DFT results

| Compound | Space group | System | experiment | Method | Remark | Result |
|---|---|---|---|---|---|---|
| Ba3Sc2Cu2O5S2 | I4/mmm | neutral Sc-on-Cu antisite, 28-atom cell | undoped Ba3Sc2Cu2O5S2 (I4/mmm): band gap 3.27 eV (powder, diffuse reflectance) | hybrid DFT (HSE06) | doubtful: the moment doesn't fit the electron count, so bands are partly filled on this k-mesh | calculated widest gap in the density of states around E_F 2.221 eV; calculated energy of the lowest unoccupied state relative to the highest occupied state 0.000 eV; cell spin magnetic moment 1 μ_B; largest on-site spin moment 0.519 μ_B |
| Mg₃LaY₂Ir₃ | No. 38 | (010) slab, slab thickness = 12.5 Å | - | vdW-DF-C09 | - | calculated band gap 0.00 eV |